First-principles data

compound; space group; system; functional; ionisation energy [eV]; observed
SnGe2Sb6Te12; -; sheet; PW91; 4.96; -
4H-ZnS; -; (11-20) face, film 9.6 angstroms in thickness; PBE; 6.15; ZnS (phase not stated): ionisation energy = 7.5 eV
wurtzite BP; P63mc; (10-10) face, film 13.9 angstroms in thickness; PBE; 4.97; -
HfZrO4; I41/a; (110) surface, 7.1 Å film; r2SCAN; 6.14; -
monoclinic ordered GaSe0.5S0.5; C2/m; ultrathin sheet, layer number N = 1; r²SCAN+rVV10; 6.21; -
chalcopyrite-type ZnSiP2; -; (110) face, film 5.7 angstroms in thickness; HSE06@PBE; 5.95; -
zincblende HfC; F-43m; (110) face, film 14.3 angstroms in thickness; revTPSS; 3.10; -
orthorhombic Pd1 S1 Se1; Pca21; (100) face, film 5.8 angstroms in thickness; PBEsol; 5.38; -
monoclinic ordered GeS0.5Se0.5; P21/m; ultrathin sheet, 3-layer stack; LDA; 4.93; GeS0.5Se0.5 (alloy, Pnma): ionisation energy = 5.6 eV (XPS)
trigonal ordered Hg0.25Zn0.75S; P3m1; (11-20) face, film 3.9 angstroms in thickness; PBE+D3(BJ); 6.17; -
orthorhombic ordered Ga0.2Al0.8P; Imm2; (100) face, film 5.8 angstroms in thickness; HSE06@PBE; 6.02; -
PbSnTe2; -; (110) film, about 10 Å thick ({100} on the underlying cubic axes), with Ge for the outermost Sn; PBEsol; 4.56; -
monoclinic Bi1 S3 Sb1; P21/m; ultrathin sheet, layer number N = 1; LDA; 6.13; -
Bi1 Sb3 Se2 Te4; -; ultrathin sheet; HSE06@PBE; 5.32; -
monoclinic O3 Sn1 Zn1; C2/m; (001) face, film 17.4 angstroms in thickness; LDA; 8.00; -
Sb4Se3Te3; P-1; (110) surface, 7.0 Å film; PBEsol; 4.91; -
chalcopyrite In0.5Ga0.5P; -; (110) face, film 6.0 angstroms in thickness; PBEsol; 5.33; -
monoclinic HfO2; -; (010) face, film 7.7 angstroms in thickness; PBEsol; 3.74; -
orthorhombic Al2 As2 In1 P1; Imm2; (100) face, film 6.1 angstroms in thickness; PBE+D3(BJ); 5.36; -
orthorhombic Al1 As2 Ga2 N1; Imm2; (010) face, film 7.7 angstroms in thickness; optB88-vdW; 4.55; -
C1 Si1; -; ultrathin sheet; PBEsol; 5.12; -
GaAlNP; P3m1; (11-20) surface, 3.5 Å film; PBEsol; 5.67; -
ordered GeTe0.5S0.5; -; ultrathin sheet; PW91; 4.52; -
LaCu2InO4; C2/m; (010) surface, 3.6 Å film; r2SCAN; 4.95; -